## In2BPBi2 in I-4m2, No. 119
vdW-DF-cx results
remark: doubtful: it includes the strain energy of another functional's geometry
energy of formation: 0.35 eV/atom

## Rh3Mg2In in P4/mmm, No. 123
rMS-RPBEl results
remark: doubtful: it includes the strain energy of another functional's geometry
energy of formation: -0.46 eV/atom

## Hf3Zr3Ru4Ir2 in P4/mmm, 1 + 1 superlattice
r2SCAN results
energy of formation: -0.83 eV/atom

## K6OS2 in P-3m1, No. 164
AM05 results
energy of formation: -0.96 eV/atom

## ScNi in Pm-3m, No. 221
LDA results
remark: doubtful: it includes the strain energy of another functional's geometry
energy of formation: -0.52 eV/atom
experiment: formation enthalpy = -89.3 kJ/mol (give or take 0.024, by direct synthesis calorimetry)

## K2Ga2O2TeS in Pmm2, No. 25, superlattice with 2/2 periodicity
r2SCAN results
energy of formation: -1.23 eV/atom

## AlInSe2 in P4/mmm, No. 123, superlattice with 1/1 periodicity
PBEsol results
energy of formation: -0.40 eV/atom

## TiNbC in P3m1, No. 156, superlattice with 3/3 periodicity
MS-B86bl results
remark: doubtful: it includes the strain energy of another functional's geometry
energy of formation: -0.58 eV/atom

## AgCuAuInBi2 in Pm, 2 + 2 superlattice
PBEsol results
energy of formation: 0.04 eV/atom

## VCrB2 in Amm2, 3 + 3 superlattice
PBEsol results
energy of formation: -0.74 eV/atom

## ZnCoPd6 in P-6m2, No. 187, superlattice with 1/1 periodicity
SevenNet-l3i5 (machine-learned potential) results
energy of formation: -0.14 eV/atom

## Mg2SnGeO6 in Amm2, No. 38, superlattice with 2/2 periodicity
PBEsol results
energy of formation: -2.09 eV/atom

## RhSnS in P21/c
MACE-MPA-0 (machine-learned potential) results
energy of formation: -0.53 eV/atom

## Ge2BiAsSe2 in P21/m, 2 + 2 superlattice
r2SCAN+D3(BJ) results
energy of formation: -0.09 eV/atom

## BaCaAg in Cmcm
MACE-MPA-0 (machine-learned potential) results
energy of formation: -0.17 eV/atom

## In2Se2TeS in C2/m, 2 + 2 superlattice
r2SCAN results
energy of formation: -0.46 eV/atom